Computed values

| Formula | Symmetry | Case | expt. | Method | Remark | Result |
|---|---|---|---|---|---|---|
| FeCo2Mn | Pmmm | - | - | DFT-PBEsol | - | density 9.356 g/cm³; mean distance to the nearest neighbour 2.408 Å; lattice constant a 2.425 Å; lattice constant b 3.443 Å; lattice constant c 4.860 Å; mean distance from the Mn site to its 12 nearest neighbours 2.424 Å |
| WMoO6 | P4/mmm | - | - | DFT-PBE | - | lattice constant a 3.826 Å; lattice constant c 7.650 Å; density 5.574 g/cm³; mean distance to the nearest neighbour 1.911 Å |
| GeSb2Te4 | - | freestanding sheet, keeping the SnSb2Te4 lattice | - | DFT-r2SCAN | - | ionization energy 5.1 eV |
| hexagonal CsMgCl3 | P63/mmc | -4.5% biaxial strain in the (0001) plane | - | DFT-PBE | - | energy relative to the unstrained cell 16.32 meV/atom; mean in-plane stress, positive in tension -1.936 GPa |
| MoTa2Si6 | No. 139 | - | - | DFT-r2SCAN | - | formation energy -0.4 eV/atom |
| rutile (TiO2) | - | biaxially strained by +1% in the (001) plane, cell otherwise fixed | unstrained TiO2 (rutile, P42/mnm): highest zone-centre phonon 826 cm⁻¹ (B2g, highest Raman-active mode) | DFT (LDA) | without LO-TO splitting | highest zone-center phonon frequency 799 cm-1 |
| ordered Hg0.5Zn0.5Te | No. 156 | uniaxially strained by +0.5% along [0001] | - | PBE0 | - | calculated band gap 1.5 eV |
| delta-TaN | Fm-3m | - | TaN (phase not stated): bulk modulus 288 GPa | PET-OMat-S (machine-learned potential) | - | bulk modulus 297 GPa |
| IrPtSi | No. 6 | - | - | RPBE | - | formation energy -0.5 eV/atom |
| Sb2S3 | No. 164 | - | Sb2S3 (Pnma): bulk modulus 27.2 GPa (300 K, synchrotron powder XRD) | PBE+D3(BJ) | - | bulk modulus 37 GPa |
| alpha-BeCl2 | Ibam | - | volume 22.58 Å³/atom (diffraction) | r2SCAN+D3(BJ) | - | volume 22 Å³/atom |
| IrBi2 | P21/c | - | - | DFT-PBE | - | volume 26 Å³/atom |
| H2Sb2ZrO6 | No. 164 | - | - | PBE+D3(BJ) | - | hole mass (harmonic mean over directions) 2.483 m_e |
| La3ScO6 | Cm | - | - | r2SCAN+rVV10 | - | hole mass (harmonic mean over directions) 1.930 m_e |
| TiSiO4 | C2 | - | - | CHGNet 0.3.0 (machine-learned potential) | - | volume 21 Å³/atom |
| Ti3ZrSi2Ge2 | No. 25 | - | - | DFT (LDA) | - | volume 15 Å³/atom |
| HgZnS2 | P63mc | +4.5% shear strain between [1-100] and [0001] | - | DFT-r2SCAN | - | hole mass (harmonic mean over directions) 0.287 m_e; energy relative to the unstrained cell 2.893 meV/atom; shear stress 0.913 GPa |
| NbW2RuO8 | No. 65 | under an applied pressure of 3 GPa | - | DFT-PBEsol | - | calculated band gap 0.0 eV |
| CuAu-ordered Al0.5In0.5As | No. 115 | uniaxially strained by -0.8% along [110] | - | GLLB-SC | - | hole mass (harmonic mean over directions) 0.173 m_e |
| ordered Sn0.75Si0.25O2 | No. 148 | uniaxially strained by +2% along [11-20] | - | vdW-DF-cx | - | energy relative to the unstrained cell 3.775 meV/atom; uniaxial stress, positive in tension 5.658 GPa |
| Zn2MgSe3 | No. 44 | uniaxially strained by +3% along [001] | - | PET-OMat-S (machine-learned potential) | - | volume 25 Å³/atom |
| PbHg2ZnTe4 | Aem2 | - | - | DFT-PBEsol | doubtful | mean electron effective mass 0.22 m_e |
| Ga2SeS | P63mc | +1.5% biaxial strain in the (0001) plane, other dimensions held | - | DFT-r2SCAN | - | calculated smallest direct gap 1.382 eV |
| Ga3InTeSe3 | No. 156 | +3% uniaxial deformation along [11-20], cell otherwise fixed | - | r2SCAN+D4 | - | energy relative to the unstrained cell 6.101 meV/atom; uniaxial stress, positive in tension 2.299 GPa |
| BiSbTe3 | - | freestanding sheet, under an in-plane biaxial strain of +3.2% | - | HSEsol | doubtful | ionization energy 5.7 eV |
| PtNbS2Se2 | No. 156 | - | - | r2SCAN+D3(BJ) | - | density 6.856 g/cm³; mean distance to the nearest neighbour 2.477 Å; lattice constant a 3.533 Å; lattice constant c 11.43 Å; mean distance from the Nb site to its 6 nearest neighbours 2.556 Å |
| Al4Se3S | P3m1 | - | - | DFT (LDA) | - | mean electron effective mass 0.53 m_e |
| CrTaCN | No. 160 | - | - | SevenNet-l3i5 (machine-learned potential) | - | formation energy -0.4 eV/atom |
| Sn3SiGe2 | No. 44 | (001) in-plane biaxial strain of +2% | - | GFN1-xTB (tight binding) | - | energy relative to the unstrained cell 5.026 meV/atom; mean in-plane stress, positive in tension 1.292 GPa |
| alpha-Th | - | input structure in space group I4/mmm | - | DFT-PBEsol | - | density of states within about 0.2 eV of the Fermi level 1.282 states/eV per atom; mean Fermi velocity 6.793 10⁵ m/s |
| Hg4MnO5 | No. 156 | - | - | PBE+U | - | volume 18 Å³/atom |
| HfSiC2 | No. 156 | - | - | PET-MAD-S 1.6 (machine-learned potential) | - | shear modulus (Hill average) 72.88 GPa; Young's modulus (Hill average) 191.3 GPa; elastic constant C11 308.1 GPa; elastic constant C12 89.45 GPa; elastic constant C13 89.13 GPa; elastic constant C33 386.8 GPa |